First-principles data

Within rev-vdW-DF2, Bi4SeTe5 (R-3m, rhombohedral) is found to have a volume of 33.8 Å³/atom.
Within GGA-PBE, Au2GaAlS4 (I-4) (at 1.5 GPa) is found to have a ΔV/V of -1.983 %.
Within DFT-LDA, BaHg2CTe (P3m1, trigonal) is found to have a volume of 25.0 Å³/atom.
SnSc2Te4 (R-3m, rhombohedral) was studied in r2SCAN+rVV10 (remark: doubtful), where its CBM effective mass equals 1.07 m₀.
Within PET-MAD-S 1.6+D3(BJ) (machine-learned potential), TlAlPAs (P3m1) (remark: without LO-TO splitting) is found to have a highest-frequency Γ mode without LO–TO splitting of 377 cm^-1.
wurtzite AlN (P63mc) (+0.75% shear strain between [0001] and [1-100]) was studied in HSE, where its calculated energy band gap equals 5.70 eV. As measured, unstrained AlN (adamantine, P63mc) has a band gap of 6.2 eV (300 K).
Within r²SCAN, Ti2PtPdSi4 (Pm) is found to have a lattice parameter along the a axis of 4.719 Å, a lattice parameter b of 3.766 Å, a lattice parameter c of 6.634 Å, a mass density of 7.178 g/cm^3, a ⟨dNN⟩ of 2.435 Å and a β (conventional cell) of 90.66 °.
ZrNi4Pd (F-43m) was studied in GGA-PBEsol, where its density of states within about 0.2 eV of the Fermi energy equals 1.042 states/eV per atom.
Ta2W3CN4 (I4/mmm, tetragonal) was studied in GGA-PBE, where its density of states within about 0.2 eV of the Fermi energy equals 0.254 states/eV per atom.
A 2D form of Ga2SeTe2 (on the lattice of Sc2SeTe2) was studied in LDA+SOC, where its density of states within about 0.2 eV of the Fermi energy equals 0.503 states/eV per atom.
Within TASK, CrGeTe3 (R-3, rhombohedral) is found to have a largest local magnetic moment (spin contribution) of 3.299 μ_B. Experimentally, CrGeTe3 (R-3) has an ordered moment of 3 μB (layered van der Waals crystal, ferromagnetic, single crystal, for Cr, 10 K, magnetization).
Within r2SCAN+rVV10, GaAlTe3 (Imma, orthorhombic) is found to have a density of states within about 0.2 eV of the Fermi energy of 0.262 states/eV per atom.
ScAlBN3 (P3m1, trigonal) (on the lattice of GaAlBN3) was studied in HSE, where its calculated minimum vertical band gap equals 3.443 eV.
Within GGA-PBE, MnFe2Co (C2/m, monoclinic) (-3.6% uniaxial strain along [100]) is found to have a maximum first-shell bond length around manganese of 2.481 Å and a mean transverse strain ε_trans of 1.023 %.
Pd2Pt2GeSi3 (Pm, monoclinic) was studied in PET-OMat-S (machine-learned potential), where its softest optical mode frequency at q = 0 (negative if unstable) equals 48.56 cm^-1.
Within MACE-MPA-0 (machine-learned potential), Pb2SnTiO6 (P4mm) (-2% biaxial strain in the (001) plane) (remark: doubtful: it relaxed to a cell whose proportions differ from the given one's by over 8%) is found to have a strain energy of -3.691 meV atom⁻¹ and an average in-plane stress (tensile positive) of 1.703 GPa.